First-principles data

Nb2W2SSe7 in Pm, Br substituting for Se (site 7 of 7), 1 in 14 | DFT (r2SCAN) | density of states N(E) averaged over approximately E$_F$ ± 0.4 eV: 0.268 states/eV per atom
YMn6Sn4Ge2 in P6/mmm | PW91 | density of states N(E) averaged over approximately E$_F$ ± 0.4 eV: 0.570 states/eV per atom | electron spin polarization in an energy window around E$_F$: -12.75 % | largest local magnetic moment (spin contribution): 2.191 μ_B [experimental value: ordered moment 2.19 μB (hexagonal, Ge on 2c, single crystal, for Mn, 1.5 K, single-crystal neutron diffraction)]
In$_6$PAs$_3$Sb$_2$ in #156, neutral interstitial As ($\mathrm{As_{i}}$), 36-atom cell | DFT-LDA | density of states N(E) averaged over approximately E$_F$ ± 0.4 eV: 0.434 states/eV per atom
Pt$_4$S$_3$Se$_5$ in #156 | optB88-vdW | density of states N(E) averaged over approximately E$_F$ ± 0.4 eV: 0.200 states/eV per atom
cubic Laves phase HfV$_2$, neutral vanadium-on-Hf antisite, 24-atom cell | DFT (r2SCAN) | density of states N(E) averaged over approximately E$_F$ ± 0.4 eV: 2.015 states/eV per atom
TiWBSe in #187 | PBE+rVV10L | density of states N(E) averaged over approximately E$_F$ ± 0.4 eV: 0.434 states/eV per atom
HfZr$_4$N$_5$ in #166, Sn substitutional on Zr ($\mathrm{Sn_{Zr}}$) (site 1 of 2), 25% Sn | DFT (PBE) | density of states N(E) averaged over approximately E$_F$ ± 0.4 eV: 0.215 states/eV per atom
YTiSi in #129 | rev-vdW-DF2 | density of states N(E) averaged over approximately E$_F$ ± 0.4 eV: 1.071 states/eV per atom
PtSeTe in #164 | DFT (r2SCAN) (remark: doubtful) | density of states N(E) averaged over approximately E$_F$ ± 0.4 eV: 0.318 states/eV per atom
Pt$_2$AgZn in #123, Au substitutional on Ag ($\mathrm{Au_{Ag}}$), 1 in 8 | optB86b-vdW | density of states N(E) averaged over approximately E$_F$ ± 0.4 eV: 0.378 states/eV per atom
ThSbTe in #129, neutral vacant Sb site ($\mathrm{Va_{Sb}}$), 24-atom cell | DFT (r2SCAN) | density of states N(E) averaged over approximately E$_F$ ± 0.4 eV: 0.451 states/eV per atom
Zr$_3$CN in #148, neutral C-on-N antisite ($\mathrm{C_{N}}$), 30-atom cell | DFT (r2SCAN) | density of states N(E) averaged over approximately E$_F$ ± 0.4 eV: 0.587 states/eV per atom
PtNiAl$_2$ in #139 | DFT-LDA | density of states N(E) averaged over approximately E$_F$ ± 0.4 eV: 0.406 states/eV per atom
C15 Laves phase BaPd$_2$, Pt substitutional on Pd ($\mathrm{Pt_{Pd}}$), 1 in 16 | DFT (PBEsol) | density of states N(E) averaged over approximately E$_F$ ± 0.4 eV: 0.309 states/eV per atom
Al$_2$Cu in #12, neutral Cu-on-Al antisite ($\mathrm{Cu_{Al}}$) (next to 6 Al and 6 Cu), 36-atom cell | DFT (PBE) (remark: doubtful) | density of states N(E) averaged over approximately E$_F$ ± 0.4 eV: 0.345 states/eV per atom
TaW6Mo in P2/m, neutral Mo-on-Ta antisite, 32-atom cell | DFT-LDA | density of states N(E) averaged over approximately E$_F$ ± 0.4 eV: 0.458 states/eV per atom
delta3-MoN, neutral vacant N site ($\mathrm{Va_{N}}$) (site 2 of 2), 32-atom cell | DFT (r2SCAN) | density of states N(E) averaged over approximately E$_F$ ± 0.4 eV: 0.390 states/eV per atom
Si$_2$CGe in #156, B substitutional on C ($\mathrm{B_{C}}$) (site 2 of 2), 25% B | DFT (r2SCAN) | density of states N(E) averaged over approximately E$_F$ ± 0.4 eV: 0.144 states/eV per atom
MgY2Ge2 in P4/mbm | DFT (PBE) | density of states N(E) averaged over approximately E$_F$ ± 0.4 eV: 0.313 states/eV per atom
Al in Fm-3m, neutral Al vacancy, 27-atom cell | DFT (PBEsol) (remark: doubtful: the k-mesh, or the interpolation on it, may be too coarse) | density of states N(E) averaged over approximately E$_F$ ± 0.4 eV: 0.365 states/eV per atom
HfW$_3$O$_8$ in #1 | DFT (PBEsol) | density of states N(E) averaged over approximately E$_F$ ± 0.4 eV: 0.404 states/eV per atom
NbSiC2 in P3m1 | DFT (PBE) | density of states N(E) averaged over approximately E$_F$ ± 0.4 eV: 0.365 states/eV per atom
HfTiSi4 in Amm2, neutral Hf-on-Ti antisite, 30-atom cell | DFT (PBE) | density of states N(E) averaged over approximately E$_F$ ± 0.4 eV: 0.278 states/eV per atom
Li$_2$PdAl in #216, Hg substitutional on Al ($\mathrm{Hg_{Al}}$), 1 in 8 | BLYP | density of states N(E) averaged over approximately E$_F$ ± 0.4 eV: 0.382 states/eV per atom
A15 Ti$_3$Au | r2SCAN+rVV10 | density of states N(E) averaged over approximately E$_F$ ± 0.4 eV: 1.008 states/eV per atom
ZrMoS$_4$ in #187, Br substitutional on S ($\mathrm{Br_{S}}$) (next to 3 Mo), 1 in 16 | DFT-LDA (remark: doubtful) | density of states N(E) averaged over approximately E$_F$ ± 0.4 eV: 0.263 states/eV per atom
pentlandite Co$_9$S$_8$ | DFT-LDA | density of states N(E) averaged over approximately E$_F$ ± 0.4 eV: 0.413 states/eV per atom
NbWS$_4$, vanadium substitutional on Nb in a sheet, 1 in 6 | GFN1-xTB (tight binding) | density of states N(E) averaged over approximately E$_F$ ± 0.4 eV: 0.574 states/eV per atom
ZrTi2PtSi4 in Pm, Al substituting for Si (site 1 of 4), 1 in 16 | optB88-vdW | density of states N(E) averaged over approximately E$_F$ ± 0.4 eV: 0.591 states/eV per atom
ZrBr$_3$ in #193, neutral vacant Br site ($\mathrm{Va_{Br}}$), 24-atom cell | DFT-LDA (remark: doubtful) | density of states N(E) averaged over approximately E$_F$ ± 0.4 eV: 0.422 states/eV per atom
CoFe$_2$O$_4$ in #227 | DFT (PBE) | density of states N(E) averaged over approximately E$_F$ ± 0.4 eV: 0.758 states/eV per atom | electron spin polarization in an energy window around E$_F$: -95.34 % | largest local magnetic moment (spin contribution): 2.259 μ_B
NiPt$_7$ in #69, close pair | DFT (r2SCAN) | density of states N(E) averaged over approximately E$_F$ ± 0.4 eV: 1.223 states/eV per atom | electron spin polarization in an energy window around E$_F$: -20.62 % | total magnetic moment per cell: 6.994 μ_B | largest local magnetic moment (spin contribution): 1.143 μ_B